Simulation summary

compound; symmetry; case; theory; remark; result; experimental value
Na2MnSnO4; P2/m; spins alternating (001) planes; r²SCAN; -; "lattice parameter a 5.536 Å; lattice parameter b 3.175 Å; lattice parameter c 5.689 Å; ρ 4.981 g/cm^3; mean nearest-neighbor separation 2.175 Å"; -
HgReF6; R-3; -; GGA-PBEsol; -; "lattice parameter a 5.637 Å; ρ 5.505 g/cm^3; mean nearest-neighbor separation 2.026 Å"; -
Pb2LaNbO6; C2/m; -; r²SCAN; -; "lattice parameter a 10.05 Å; lattice parameter b 5.898 Å; lattice parameter c 6.285 Å; ρ 7.917 g/cm^3; mean nearest-neighbor separation 2.126 Å; β (conventional cell) 123.3 °"; -
PbHgSe2; Amm2; -; r²SCAN+rVV10; -; "lattice parameter a 4.319 Å; lattice parameter b 4.050 Å; lattice parameter c 12.03 Å; ρ 8.929 g/cm^3; mean nearest-neighbor separation 2.845 Å; min. Se–1NN distance 2.726 Å"; -
W3S2Se4; P3m1; +0.5% strain applied along the [11-20] axis; HSE06+D3; -; "lattice parameter a 3.225 Å; lattice parameter c 19.97 Å; ρ 8.575 g/cm^3; mean nearest-neighbor separation 2.473 Å; min. W–1NN distance 2.408 Å; first-shell W bond distance (max.) 2.509 Å"; -
C10H6Te2; P-1; -; HSE06+D3; -; "lattice parameter a 5.811 Å; lattice parameter b 8.116 Å; lattice parameter c 10.41 Å; ρ 2.674 g/cm^3; mean nearest-neighbor separation 1.260 Å; min. H–1NN distance 1.080 Å"; -
MgZrPdZn; F-43m; -; GGA-PBEsol; -; "lattice parameter a 6.473 Å; ρ 7.035 g/cm^3; mean nearest-neighbor separation 2.803 Å"; -
ordered In2Se0.5S0.5; Amm2; -; r²SCAN; -; "lattice parameter a 6.029 Å; lattice parameter b 4.038 Å; lattice parameter c 12.73 Å; ρ 6.111 g/cm^3; mean nearest-neighbor separation 2.824 Å; min. In–1NN distance 2.779 Å"; -
La2Al2Pb3Ge; P3m1; -1.6% strain applied along the [11-20] axis; GGA-PBEsol; -; "lattice parameter a 4.862 Å; lattice parameter c 10.86 Å; ρ 7.765 g/cm^3; mean nearest-neighbor separation 2.927 Å; min. Pb–1NN distance 2.795 Å; first-shell Pb bond distance (max.) 2.869 Å"; -
InGa6P4Sb3; Cm; +0.5% strain applied along the [010] axis; r²SCAN; -; "lattice parameter a 13.65 Å; lattice parameter b 4.111 Å; lattice parameter c 12.23 Å; ρ 4.970 g/cm^3; mean nearest-neighbor separation 2.437 Å; min. P–1NN distance 2.351 Å"; -
PdS2Br6; P-1; -; r²SCAN+rVV10; doubtful: two programs disagree under rev-vdW-DF2; lattice parameter a 4.307 Å; -
IrPtAg2Al4; P4mm; -; r²SCAN; -; "lattice parameter a 2.910 Å; lattice parameter c 14.29 Å; ρ 9.756 g/cm^3; mean nearest-neighbor separation 2.685 Å; min. Al–1NN distance 2.582 Å; first-shell Al bond distance (max.) 3.153 Å"; -
VNi8; I4/mmm; -; r²SCAN; -; "lattice parameter a 7.413 Å; lattice parameter c 3.484 Å; ρ 9.030 g/cm^3; mean nearest-neighbor separation 2.457 Å"; -
Hf6Co4Si3Ge3; Amm2; -; r²SCAN; -; "lattice parameter a 12.84 Å; lattice parameter b 3.833 Å; lattice parameter c 9.991 Å; ρ 10.87 g/cm^3; mean nearest-neighbor separation 2.449 Å"; -
C12H16Cl2AuN4O2; P-1; -1.6% biaxial strain in the (001) plane; r²SCAN+D3(BJ); -; "lattice parameter a 3.737 Å; lattice parameter b 7.791 Å; lattice parameter c 12.58 Å; ρ 2.368 g/cm^3; mean nearest-neighbor separation 1.243 Å; min. Cl–1NN distance 2.517 Å"; -
Cd2SnGeAs4; I-42m; -; r²SCAN; -; "lattice parameter a 5.909 Å; lattice parameter c 12.30 Å; ρ 5.534 g/cm^3; mean nearest-neighbor separation 2.532 Å; min. As–1NN distance 2.468 Å; first-shell As bond distance (max.) 2.663 Å"; -
Zr2AuGa3; R-3m; -; r²SCAN; -; "lattice parameter a 5.297 Å; lattice parameter c 12.92 Å; ρ 9.342 g/cm^3; mean nearest-neighbor separation 2.791 Å"; -
Zr2CoRuSi2; C2/m; -; r²SCAN; -; "lattice parameter a 9.817 Å; lattice parameter b 3.510 Å; lattice parameter c 5.361 Å; ρ 7.168 g/cm^3; mean nearest-neighbor separation 2.474 Å; β (conventional cell) 91.36 °"; -
RbAgSiCl6; P312; at 2 GPa; HSE; -; "lattice parameter a 6.629 Å; lattice parameter c 6.360 Å; ρ 2.978 g/cm^3; mean nearest-neighbor separation 2.365 Å; min. Si–1NN distance 2.204 Å; first-shell Si bond distance (max.) 2.204 Å"; -
HfTi2Zn2Al2; C2/m; -; r²SCAN; -; "lattice parameter a 8.366 Å; lattice parameter b 5.838 Å; lattice parameter c 9.559 Å; ρ 6.691 g/cm^3; mean nearest-neighbor separation 2.661 Å; β (conventional cell) 102.6 °"; -
Hf4Ti2SiGe3; Amm2; -2.4% strain applied along the [100] axis; r²SCAN; -; "lattice parameter a 3.648 Å; lattice parameter b 9.810 Å; lattice parameter c 9.787 Å; ρ 10.01 g/cm^3; mean nearest-neighbor separation 2.626 Å; min. Ge–1NN distance 2.529 Å"; -
Ta2Ir5RuGe4; I4/mmm; (001) plane strained biaxially by +0.8%; r²SCAN; -; "lattice parameter a 4.143 Å; lattice parameter c 20.62 Å; ρ 16.08 g/cm^3; mean nearest-neighbor separation 2.633 Å; min. Ir–1NN distance 2.573 Å; first-shell Ir bond distance (max.) 3.142 Å"; -
Ca2ZrS2Se2; I4/mmm; at 2 GPa; r²SCAN; -; "lattice parameter a 4.860 Å; lattice parameter c 14.93 Å; ρ 3.704 g/cm^3; mean nearest-neighbor separation 2.597 Å; min. Ca–1NN distance 2.801 Å; first-shell Ca bond distance (max.) 3.493 Å"; -
C4H10Se; P1; (010) plane strained biaxially by +1%; r²SCAN+D3(BJ); -; "lattice parameter a 5.032 Å; ρ 1.615 g/cm^3; mean nearest-neighbor separation 1.142 Å; min. C–1NN distance 1.090 Å; first-shell C bond distance (max.) 1.095 Å"; -
Sn4Ge4SeSTe6; Pm; (001) plane strained biaxially by -2%; HSE; -; "lattice parameter a 7.197 Å; lattice parameter b 4.158 Å; lattice parameter c 15.25 Å; ρ 6.048 g/cm^3; mean nearest-neighbor separation 2.824 Å; min. Sn–1NN distance 2.682 Å"; -
SnMg2F6; P-62m; -; GGA-PBEsol; -; "lattice parameter a 5.101 Å; lattice parameter c 5.407 Å; ρ 3.833 g/cm^3; mean nearest-neighbor separation 2.054 Å; min. Sn–1NN distance 2.441 Å; first-shell Sn bond distance (max.) 2.441 Å"; -
Pd8Ge; I4/mmm; -; r²SCAN; -; "lattice parameter a 8.232 Å; lattice parameter c 3.933 Å; ρ 11.51 g/cm^3; mean nearest-neighbor separation 2.711 Å"; -
Ti7CoCu8; Pmm2; +3% uniaxial strain along [001]; r²SCAN; -; "lattice parameter a 3.058 Å; lattice parameter b 12.07 Å; lattice parameter c 5.995 Å; ρ 6.771 g/cm^3; mean nearest-neighbor separation 2.527 Å; min. Co–1NN distance 2.434 Å"; -
Ag4WO5; I4/m; (001) plane strained biaxially by -1%; r²SCAN; -; "lattice parameter a 8.421 Å; lattice parameter c 3.837 Å; ρ 8.488 g/cm^3; mean nearest-neighbor separation 2.072 Å; min. O–1NN distance 1.918 Å; first-shell O bond distance (max.) 1.927 Å"; -
BaAu; Pnma; -0.75% strain applied along the [010] axis; r²SCAN; -; "lattice parameter a 8.386 Å; lattice parameter b 4.957 Å; lattice parameter c 6.430 Å; ρ 8.307 g/cm^3; mean nearest-neighbor separation 3.253 Å; min. Ba–1NN distance 3.394 Å"; BaAu (Pnma): a = 8.331, b = 4.931, c = 6.393 Å (diffraction, on the paper's own axes)
YCu2Sn2; P4/nmm; -; r²SCAN; -; "lattice parameter a 4.341 Å; lattice parameter c 10.74 Å; ρ 7.441 g/cm^3; mean nearest-neighbor separation 2.690 Å; min. Sn–1NN distance 2.482 Å; first-shell Sn bond distance (max.) 2.637 Å"; -
TaNb3AsP3; Cm; at 15 GPa; r²SCAN; -; "lattice parameter a 11.63 Å; lattice parameter b 3.290 Å; lattice parameter c 6.634 Å; ρ 8.561 g/cm^3; mean nearest-neighbor separation 2.489 Å; min. As–1NN distance 2.544 Å"; -